PET-OMat-S (machine-learned potential) predicts that Hg3 Se2 Te1 in P3m1 has a mean atomic volume of 33 Å3/atom.
WC gives Cs2 H2 S1 in C2/c a mean atomic volume of 26 Å3/atom.
GGA-PBEsol gives Ce2 Co1 Fe3 P4 in C222 a mean atomic volume of 14 Å3/atom.
MACE-MPA-0 (machine-learned potential) predicts that Cu1 Mg1 Rh1 Zn1 in Pmmm has a mean atomic volume of 14 Å3/atom.
MACE-MPA-0 (machine-learned potential) gives Sb₂Te₃ (diantimony tritelluride) in P2₁/m a mean atomic volume of 36 Å3/atom. Experiment gives Sb2Te3 (R-3m) a volume of 31.24 Å³/atom (diffraction).
r²SCAN predicts that Ag1 Al3 Y4 in I4/mmm has a mean atomic volume of 24 Å3/atom.
GAM gives Ag1 N2 P1 in I-42d a mean atomic volume of 11 Å3/atom.
GGA-PBEsol predicts that Cu2 Ge1 Hg1 S2 Te2 in C2 (-1% isotropic strain within the (010) plane) has a mean atomic volume of 23 Å3/atom.
DFT-LDA gives Rh1 Ta2 in I4/mcm a mean atomic volume of 16 Å3/atom.
DFT-LDA gives TiS2 in P42/mnm (at 6 GPa) a mean atomic volume of 17 Å3/atom. Experimentally, TiS2 (C2/m) at ambient pressure has a volume of 39.12 Å³/atom (diffraction).
HISS gives Mo1 Ta3 W2 in P2/m a mean atomic volume of 17 Å3/atom.
r²SCAN gives Br1 Cd2 Cl1 F4 Rb2 in I4mm a mean atomic volume of 24 Å3/atom.
GGA-PBEsol predicts that perovskite Ti₃AlC has a mean atomic volume of 14 Å3/atom.
PET-OMAD-S (machine-learned potential) gives Al3 Ga2 P3 Sb2 in Imm2 a mean atomic volume of 23 Å3/atom.
GFN1-xTB (tight binding) predicts that InAl2BP4 in P3m1 has a mean atomic volume of 20 Å3/atom.
GGA-PBEsol predicts that ordered Si₀.₅Ge₀.₅ in Pmma (pressure: 3 GPa) has a mean atomic volume of 21 Å3/atom.